{"compound": "orthorhombic Al2BaGe2", "space_group": "Pnma", "method": "r²SCAN", "volume per atom [Å³ per atom]": 24, "experiment": "volume 23.98 Å³/atom (diffraction)"}
{"compound": "tetragonal Al4CuPt3Th2", "space_group": "P-4m2", "method": "r²SCAN", "volume per atom [Å³ per atom]": 19}
{"compound": "monoclinic AgGaY", "space_group": "C2/m", "method": "r²SCAN", "volume per atom [Å³ per atom]": 21}
{"compound": "hexagonal Pt3Sn", "space_group": "P63/mmc", "method": "r²SCAN", "volume per atom [Å³ per atom]": 16, "experiment": "Pt3Sn (Pm-3m): volume 16.00 Å³/atom (diffraction)"}
{"compound": "tetragonal Ru2V3", "space_group": "P4/mmm", "method": "r²SCAN", "volume per atom [Å³ per atom]": 13}
{"compound": "tetragonal BiInIr2Nb2", "space_group": "I-42d", "method": "r²SCAN", "volume per atom [Å³ per atom]": 20}
{"compound": "triclinic C11H12O6", "space_group": "P-1", "method": "r2SCAN+rVV10", "volume per atom [Å³ per atom]": 9}
{"compound": "tetragonal CdCsH5K2", "space_group": "I4/mcm", "method": "r²SCAN", "volume per atom [Å³ per atom]": 21}
{"compound": "orthorhombic AlTaV", "space_group": "Imma", "method": "r²SCAN", "volume per atom [Å³ per atom]": 15}
{"compound": "orthorhombic H6Ni2ScTi", "space_group": "Amm2", "method": "r²SCAN", "volume per atom [Å³ per atom]": 7}
{"compound": "triclinic In2MnO6Tl", "space_group": "P1", "method": "r2SCAN+U", "volume per atom [Å³ per atom]": 13}
{"compound": "orthorhombic Bi3In2La", "space_group": "Cmmm", "method": "r2SCAN+rVV10", "volume per atom [Å³ per atom]": 30}